Crystal	Symmetry	System	Theory	Remark	Result	measured
Ge2ZrF8	C2/m	sheet, 3 layers	rVV10	doubtful	conduction-band effective mass 2.07 m_0	-
Pd2Ca3	P4/mbm, #127	-	HISS	-	theoretical Eg 0.0 eV	-
CaYAgAl	F-43m	(110) surface, 12.8 Å film	HSE	-	density of electronic states g(E) within roughly 0.2 eV on either side of the Fermi level 0.563 states/eV per atom	-
Ag6Co2Ti3Zr5	I4mm, #107	-	MACE-MPA-0 (machine-learned potential)	-	E_f -0.1 eV per atom	-
CrB-type NbB	-	(100)-oriented surface, 6.6 Å thick film	r²SCAN+D3(BJ)-ATM	-	workfunction 4.1 eV	NbB (Cmcm): work function = 3.61 eV (298 K)
Cu2La2Mg	P4/mbm, #127	neutral Cu on the Mg site, calculated in a cell of 30 atoms	r²SCAN	-	density of electronic states g(E) within roughly 0.4 eV on either side of the Fermi level 0.827 states/eV per atom	-
Sc2Ir3Rh3B4	P2/m	-	HISS	-	density of electronic states g(E) within roughly 0.4 eV on either side of the Fermi level 0.202 states/eV per atom	-
NbLaO4	P21, #4	neutral vacant O site (site 1 of 4), calculated in a cell of 24 atoms	HSE	-	theoretical width of the largest electronic gap close to EF 3.324 eV; theoretical ε(lowest unoccupied) − ε(highest occupied) 0.908 eV	NbLaO4 (C2/c): optical gap = 4.35 eV (from a fit that allows for excitons, at an unstated temperature, by diffuse reflectance, on a powder)
Pd5YCaSi2	P4/mmm, #123	neutral Pd self-interstitial, 36-atom supercell, elemental reference states	r²SCAN+rVV10	-	formation energy 1.8 eV	-
hafnon (HfSiO4)	-	Pd on the Hf site, on 1 of 8 sublattice sites	SOGGA	-	ΔE_sub 12.7 eV	-
Cu3InO2	Cmce, #64	-	HSE	-	theoretical minimum vertical band gap 1.001 eV	-
InSnS2Br	P21/m, #11	atomically thin sheet, 1-layer	r²SCAN+rVV10	-	cleavage energy 0.3 J m-2	-
Hf2SSe3	P2/m, #10	atomically thin sheet, 1-layer	DFT-LDA	-	ionization potential 5.9 eV	-
SnZnCu2Se3Te	Cm, #8	Au on the Zn site, on 1 of 4 sublattice sites	PET-OMat-S (machine-learned potential)	-	ΔE_sub 1.2 eV	-
ZrSSe	Pmn21, #31	atomically thin sheet, 1-layer	HSE06+D3	-	ionization potential 6.5 eV	-
Al2Co3W	P4/mmm, #123	(110)-oriented surface, 3.9 Å thick film	HSE	doubtful: it includes the strain energy of another functional's geometry	surface energy γ 2.1 J m-2	-
Al2InY5	Fmmm, #69	-	DFT-LDA	-	density of electronic states g(E) within roughly 0.4 eV on either side of the Fermi level 1.197 states/eV per atom	-
Ti2YS4I	P4/mmm, #123	(101)-oriented surface, 12.4 Å thick film	DFT-LDA	-	density of electronic states g(E) within roughly 0.2 eV on either side of the Fermi level 0.552 states/eV per atom	-
In3Ga5Se4S4	P3m1	As substituting for Se (site 2 of 4), 1 in 12	MS1	doubtful: the moment doesn't fit the electron count, so bands are partly filled on this k-mesh	cell spin magnetic moment 0.622 μ_B; highest spin magnetic moment among all atomic sites 0.165 μ_B	-
Zn2YbAs2	P-3m1, #164	(11-20)-oriented surface, 8.3 Å thick film	r²SCAN+SOC	doubtful: it includes the strain energy of another functional's geometry	surface energy γ 0.8 J m-2	-
HgCd2SSe2	Cmc21, #36	(010)-oriented surface, 3.7 Å thick film	sX-LDA	-	theoretical Eg 2.1 eV	-
Mg4Ag5Zn	-	(110) film, about 9 Å thick, with In for the outermost Mg	HSE12s	doubtful	density of electronic states g(E) within roughly 0.2 eV on either side of the Fermi level 0.303 states/eV per atom	-
PdPtSc2	Fm-3m, #225	neutral Pd on the Pt site, 32-atom supercell, elemental reference states	GGA-PBEsol	-	formation energy 0.7 eV	-
chalcopyrite InAgSe2	-	As on the In site, on 1 of 8 sublattice sites	r²SCAN+D3(BJ)	doubtful: it includes the strain energy of another functional's geometry	ΔE_sub 2.4 eV	-